According to DFT-PBEsol, the (100) SnSi$_{2}$Ge$_{3}$ surface [I-4m2] (d$_{slab}$ = 6.1 Å, hydrogen termination) has an E$_{vac}$ − E$_{CBM}$ of 3.47 eV. At the RPBE+D3 level, the (11-20) wurtzite gallium phosphide surface (3.8 Å slab) shows an E$_{vac}$ − E$_{CBM}$ of 3.67 eV. Experimentally, GaP (F-43m) has an electron affinity of 3.8 eV. According to DFT (r2SCAN), the (010) InGaAlAs$_{3}$ surface [Imm2] (6.2 Å slab) has an E$_{vac}$ − E$_{CBM}$ of 4.71 eV. At the HSE06@PBE level, an ultrathin sheet of In$_{4}$Te$_{2}$SeS [Cm] (1L nanosheet) (remark: doubtful) shows an E$_{vac}$ − E$_{CBM}$ of 3.97 eV. At the HSEsol level, the (110) surface of CsKSe [F-43m] (14.2 Å film) shows an E$_{vac}$ − E$_{CBM}$ of 1.52 eV. At the r2SCAN+D3(BJ) level, an ultrathin sheet of In$_{2}$TeSe [R3m] (1L nanosheet) (remark: doubtful) shows an E$_{vac}$ − E$_{CBM}$ of 4.02 eV. At the DFT (LDA) level, the (100) rutile-type zirconia surface (9.7 Å slab) shows an E$_{vac}$ − E$_{CBM}$ of 3.98 eV. In experiments on ZrO2 (phase not stated), the electron affinity is 2.07 eV. At the HSE06+D3(BJ)-ATM level, the (11-20) surface of LaY4N5 [R-3m] (3.5 Å film) shows an E$_{vac}$ − E$_{CBM}$ of 1.52 eV. At the WC level, the (11-20) Zn$_{2}$SSe surface [R3m] (5.9 Å slab) shows an E$_{vac}$ − E$_{CBM}$ of 3.76 eV. At the HSE06@PBE level, an ultrathin sheet of Si$_{2}$AsP [Cm] (1L nanosheet) (remark: doubtful) shows an E$_{vac}$ − E$_{CBM}$ of 3.57 eV. At the DFT-PBEsol level, the (111) vacancy-ordered double perovskite rubidium hexachloropalladate surface (17.1 Å slab) shows an E$_{vac}$ − E$_{CBM}$ of 5.39 eV. At the HSEsol level, an ultrathin sheet of ZnAlGaP$_{2}$I$_{2}$ (remark: doubtful) shows an E$_{vac}$ − E$_{CBM}$ of 3.40 eV.